Q: What does WC give for orthorhombic TiNbSb in Pnma?
A: The density of states within about 0.4 eV of the Fermi level is 0.634 states/eV per atom.

Task: estimate the r2SCAN result for orthorhombic Cu2ZnGaTe4 in Fmm2.
Answer: density of states within about 0.4 eV of the Fermi level 0.427 states/eV per atom

Q: What does LDA give for trigonal CoAuCuBi3 in P-3m1?
A: The density of states within about 0.4 eV of the Fermi level is 0.680 states/eV per atom.

Q: What does PBEsol give for monoclinic V3SnO8 in P2?
A: The density of states within about 0.4 eV of the Fermi level is 0.438 states/eV per atom, the spin polarisation near the Fermi level is 88.37 % and the largest spin moment on one atom is 1.127 μB.

Q: What does HSE06 give for tetragonal BaMnNiAs2 in I-4m2 (all spins aligned parallel)?
A: The density of states within about 0.4 eV of the Fermi level is 0.301 states/eV per atom, the spin polarisation near the Fermi level is 89.00 % and the largest spin moment on one atom is 3.868 μB.

Q: What does r2SCAN+D3(BJ) give for monoclinic TaTiVHfS8 in P2/m?
A: The density of states within about 0.4 eV of the Fermi level is 0.254 states/eV per atom, the spin polarisation near the Fermi level is 59.97 % and the largest spin moment on one atom is 1.665 μB.

Task: estimate the rev-vdW-DF2 result for monoclinic TaSn3S6Se2 in Pm (remark: doubtful: the average over energy may be far from the value at the Fermi level itself, and can even change the other way).
Answer: density of states within about 0.4 eV of the Fermi level 0.184 states/eV per atom

Q: What does r2SCAN give for ScAu6Zn in C2/m (C2/m order)?
A: The density of states within about 0.4 eV of the Fermi level is 0.433 states/eV per atom.

Q: What does r2SCAN+SOC give for monoclinic MgCd2Sc6Pb3 in C2/m?
A: The density of states within about 0.4 eV of the Fermi level is 0.918 states/eV per atom.

Q: What does r2SCAN give for tetragonal Sc4Rh8Zn2InGa in I4/mmm?
A: The density of states within about 0.4 eV of the Fermi level is 0.308 states/eV per atom.

Q: What does WC give for cubic WSb2 in Pa-3?
A: The density of states within about 0.4 eV of the Fermi level is 1.455 states/eV per atom.

In experiments on unstrained CrN (orthorhombic antiferromagnetic, Pnma), the ordered moment is 2.36 μB (for Cr, neutron diffraction).
Q: What does MVS give for tetragonal CrN in I4/mmm (under biaxial strain of -1% in the (110) plane)?
A: The density of states within about 0.4 eV of the Fermi level is 0.227 states/eV per atom and the largest spin moment on one atom is 2.650 μB.